According to r²SCAN, Ti$_{5}$Ge (Cmmm, No. 65) has a volume of 16.4 Å³/atom.

At the GGA-PBEsol level, Zn$_{2}$AuPd$_{5}$Ca$_{8}$ (Fmm2, No. 42) shows a volume of 23.6 Å³/atom.

According to r²SCAN, Ni$_{5}$Pd$_{2}$Fe$_{2}$ (C2/m, No. 12) has a volume of 11.9 Å³/atom.

According to GGA-PBEsol, Fe$_{2}$LaAsN (Cmcm, No. 63) has a volume of 13.9 Å³/atom.

According to PET-OMat-S (machine-learned potential), PtY$_{5}$Te$_{4}$ (I4/mmm, No. 139) has a volume of 28.5 Å³/atom.

At the MEAM (force field) level, Co$_{5}$V$_{4}$ (I4/mmm, No. 139) shows a volume of 11.7 Å³/atom.

At the LDA+SOC level, Zn$_{6}$IrCaBa (P3m1, No. 156) shows a volume of 18.2 Å³/atom.

According to PET-OMat-S (machine-learned potential), ZnAgTi$_{4}$ (P4/mmm, No. 123) has a volume of 16.8 Å³/atom.

At the MACE-MPA-0 (machine-learned potential) level, La4AlSbSeS (P-1) shows a volume of 30.5 Å³/atom.

According to AM05, HgTl$_{2}$Br$_{4}$ (C2/m, No. 12) (remark: doubtful: it relaxed to a cell whose proportions differ from the given one's by over 8%) has a volume of 33.6 Å³/atom.

According to HSE03, RhAu2Zn3 (P4/mmm) has a volume of 15.1 Å³/atom.

At the r²SCAN level, GaAlLa$_{2}$Ca$_{2}$S$_{8}$ (Pm, No. 6) shows a volume of 23.6 Å³/atom.

At the r²SCAN level, Lu2Si2O7 (P21/c) shows a volume of 12.4 Å³/atom. Measurements on Lu2Si2O7 (C2/m) find a volume of 12.51 Å³/atom (293 K, diffraction).

According to HSE, Ni$_{2}$LaSbC (Cmcm, No. 63) has a volume of 16.8 Å³/atom.

At the MACE-MPA-0 (machine-learned potential) level, MgRh2Si (Fm-3m) shows a volume of 13.6 Å³/atom.

According to r2SCAN-L, Sc$_{2}$O$_{3}$ (R-3c, No. 167) has a volume of 11.7 Å³/atom. In experiments on Sc2O3 (Ia-3), the volume is 11.89 Å³/atom (296 K, diffraction).